Calculated properties

Task: estimate the DFT-PBEsol result for K₂Y₂SeS₃ [Cm] (remark: doubtful: it relaxed to a cell whose proportions differ from the given one's by over 8%).
Answer: polycrystalline longitudinal elastic wave velocity vl 4.724 km s⁻¹, polycrystalline shear wave velocity 2.697 km s⁻¹ and elastic Debye temperature θD 300.4 K

Q: What does DFT-PBEsol give for HfTaNbAu [I4/mmm]?
A: The polycrystalline longitudinal elastic wave velocity vl is 4.129 km s⁻¹, the polycrystalline shear wave velocity is 1.974 km s⁻¹ and the elastic Debye temperature θD is 251.7 K.

Q: What does DFT-PBEsol give for In2GaAl2Sb5 [Imm2]?
A: The polycrystalline longitudinal elastic wave velocity vl is 4.017 km s⁻¹, the polycrystalline shear wave velocity is 2.238 km s⁻¹ and the elastic Debye temperature θD is 236.0 K.

Q: What does SevenNet-0 (machine-learned potential) give for BaSrZnTeO₆ [F-43m]?
A: The polycrystalline longitudinal elastic wave velocity vl is 5.369 km s⁻¹, the polycrystalline shear wave velocity is 2.805 km s⁻¹ and the elastic Debye temperature θD is 391.6 K.

Task: estimate the hybrid DFT (HSE06) result for TiGe₃N₄O₂ [P1].
Answer: polycrystalline longitudinal elastic wave velocity vl 6.381 km s⁻¹, polycrystalline shear wave velocity 3.671 km s⁻¹ and elastic Debye temperature θD 496.4 K

Q: What does DFT-PBEsol give for BaSrPb₄Te₆ [C2/m]?
A: The polycrystalline longitudinal elastic wave velocity vl is 3.079 km s⁻¹, the polycrystalline shear wave velocity is 1.696 km s⁻¹ and the elastic Debye temperature θD is 171.4 K.

Q: What does GFN1-xTB (tight binding) give for Al₃InGa₂As₂P₄ [C2]?
A: The polycrystalline longitudinal elastic wave velocity vl is 5.381 km s⁻¹, the polycrystalline shear wave velocity is 2.836 km s⁻¹ and the elastic Debye temperature θD is 334.5 K.

Q: What does hybrid DFT (HSE06) give for MgHgZn₂TeSe₃ [Cm]?
A: The polycrystalline longitudinal elastic wave velocity vl is 3.773 km s⁻¹, the polycrystalline shear wave velocity is 1.933 km s⁻¹ and the elastic Debye temperature θD is 215.2 K.

Q: What does DFT-PBEsol give for γ-CuBr [F-43m]?
A: The polycrystalline longitudinal elastic wave velocity vl is 3.598 km s⁻¹, the polycrystalline shear wave velocity is 1.501 km s⁻¹ and the elastic Debye temperature θD is 180.9 K.
Experimentally, it has a longitudinal speed of sound of 3.33 km/s (single crystal, low temperature, resonant Brillouin scattering) and a Debye temperature of 163 K (from elastic constants, from the elastic constants measured by Hanson et al.).

Q: What does DFT (r2SCAN) give for La₃Pt₆CuAu₂ [C2/m]?
A: The polycrystalline longitudinal elastic wave velocity vl is 3.239 km s⁻¹, the polycrystalline shear wave velocity is 1.066 km s⁻¹ and the elastic Debye temperature θD is 134.8 K.

Q: What does hybrid DFT (HSE06) give for TaNbRh₂In [Cmcm]?
A: The polycrystalline longitudinal elastic wave velocity vl is 4.695 km s⁻¹, the polycrystalline shear wave velocity is 2.262 km s⁻¹ and the elastic Debye temperature θD is 295.5 K.

Q: What does DFT (r2SCAN) give for Zn₆Se₂TeS₃ [P1]?
A: The polycrystalline longitudinal elastic wave velocity vl is 4.748 km s⁻¹, the polycrystalline shear wave velocity is 2.550 km s⁻¹ and the elastic Debye temperature θD is 302.6 K.

Task: estimate the HISS result for K3RbLi2Bi2 [Pm].
Answer: polycrystalline longitudinal elastic wave velocity vl 2.643 km s⁻¹, polycrystalline shear wave velocity 1.505 km s⁻¹ and elastic Debye temperature θD 147.4 K

Task: estimate the PET-MAD-S 1.6 (machine-learned potential) result for Rb₂PoCl₆ [Fm-3m].
Answer: polycrystalline longitudinal elastic wave velocity vl 2.688 km s⁻¹, polycrystalline shear wave velocity 1.467 km s⁻¹ and elastic Debye temperature θD 155.3 K

Task: estimate the DFT-PBEsol result for BAl₂As₂Sb [Pm].
Answer: polycrystalline longitudinal elastic wave velocity vl 5.710 km s⁻¹, polycrystalline shear wave velocity 3.312 km s⁻¹ and elastic Debye temperature θD 395.3 K

Task: estimate the EAM (force field) result for PtPd6Cu [Fm-3m].
Answer: polycrystalline longitudinal elastic wave velocity vl 4.480 km s⁻¹, polycrystalline shear wave velocity 2.091 km s⁻¹ and elastic Debye temperature θD 288.6 K

Q: What does PET-OMAD-S (machine-learned potential) give for KSrRhH₆ [F-43m]?
A: The polycrystalline longitudinal elastic wave velocity vl is 4.087 km s⁻¹, the polycrystalline shear wave velocity is 2.294 km s⁻¹ and the elastic Debye temperature θD is 327.3 K.

Task: estimate the DFT-PBEsol result for MoP2 [C2/m].
Answer: polycrystalline longitudinal elastic wave velocity vl 7.719 km s⁻¹, polycrystalline shear wave velocity 4.549 km s⁻¹ and elastic Debye temperature θD 618.4 K

Q: What does DFT-PBEsol give for Ba₃As₅PN₈O₆ [P1] (remark: doubtful: the cell isn't fully relaxed)?
A: The polycrystalline longitudinal elastic wave velocity vl is 4.895 km s⁻¹, the polycrystalline shear wave velocity is 2.717 km s⁻¹ and the elastic Debye temperature θD is 370.2 K.

Q: What does PET-MAD-S 1.6 (machine-learned potential) give for LiZrIrGe [F-43m]?
A: The polycrystalline longitudinal elastic wave velocity vl is 4.758 km s⁻¹, the polycrystalline shear wave velocity is 2.363 km s⁻¹ and the elastic Debye temperature θD is 316.9 K.

Q: What does DFT-PBEsol give for Mg₂HgZnTe₃Se [Pm]?
A: The polycrystalline longitudinal elastic wave velocity vl is 3.438 km s⁻¹, the polycrystalline shear wave velocity is 1.673 km s⁻¹ and the elastic Debye temperature θD is 179.1 K.

Q: What does PET-OMat-S (machine-learned potential) give for LiTaRuSi [F-43m]?
A: The polycrystalline longitudinal elastic wave velocity vl is 5.783 km s⁻¹, the polycrystalline shear wave velocity is 3.250 km s⁻¹ and the elastic Debye temperature θD is 449.1 K.

Task: estimate the DFT-PBEsol result for Y₂Hf₃TiIr₄ [C222].
Answer: polycrystalline longitudinal elastic wave velocity vl 4.002 km s⁻¹, polycrystalline shear wave velocity 1.686 km s⁻¹ and elastic Debye temperature θD 207.1 K

Task: estimate the DFT-PBEsol result for ordered AlP₀.₄Sb₀.₆ [Imm2].
Answer: polycrystalline longitudinal elastic wave velocity vl 5.464 km s⁻¹, polycrystalline shear wave velocity 3.053 km s⁻¹ and elastic Debye temperature θD 344.7 K

Q: What does GFN1-xTB (tight binding) give for InGa₅As₆ [P31m]?
A: The polycrystalline longitudinal elastic wave velocity vl is 4.255 km s⁻¹, the polycrystalline shear wave velocity is 2.239 km s⁻¹ and the elastic Debye temperature θD is 257.9 K.

Q: What does DFT-PBEsol give for B₃As₂N [Cmc2₁]?
A: The polycrystalline longitudinal elastic wave velocity vl is 8.959 km s⁻¹, the polycrystalline shear wave velocity is 5.732 km s⁻¹ and the elastic Debye temperature θD is 854.2 K.

Q: What does DFT (r2SCAN) give for NiRhCu8 [P2/m]?
A: The polycrystalline longitudinal elastic wave velocity vl is 5.271 km s⁻¹, the polycrystalline shear wave velocity is 2.599 km s⁻¹ and the elastic Debye temperature θD is 383.7 K.

Task: estimate the DFT-PBEsol result for V4MoW3 [Fmmm].
Answer: polycrystalline longitudinal elastic wave velocity vl 5.464 km s⁻¹, polycrystalline shear wave velocity 2.639 km s⁻¹ and elastic Debye temperature θD 363.9 K

Q: What does PET-OMat-S (machine-learned potential) give for Ba₂P [Fm-3m]?
A: The polycrystalline longitudinal elastic wave velocity vl is 3.263 km s⁻¹, the polycrystalline shear wave velocity is 1.768 km s⁻¹ and the elastic Debye temperature θD is 173.9 K.

Task: estimate the PET-OMat-S+D3(BJ) (machine-learned potential) result for Sr6ZrO8 [Fm-3m].
Answer: polycrystalline longitudinal elastic wave velocity vl 5.838 km s⁻¹, polycrystalline shear wave velocity 3.431 km s⁻¹ and elastic Debye temperature θD 436.9 K

Task: estimate the PET-OMat-S (machine-learned potential) result for BaLa₃Pd [Pm-3m].
Answer: polycrystalline longitudinal elastic wave velocity vl 2.924 km s⁻¹, polycrystalline shear wave velocity 1.415 km s⁻¹ and elastic Debye temperature θD 137.3 K

Task: estimate the DFT-PBEsol result for Sc₃TiGa₂Co₆ [Immm].
Answer: polycrystalline longitudinal elastic wave velocity vl 5.965 km s⁻¹, polycrystalline shear wave velocity 3.113 km s⁻¹ and elastic Debye temperature θD 441.3 K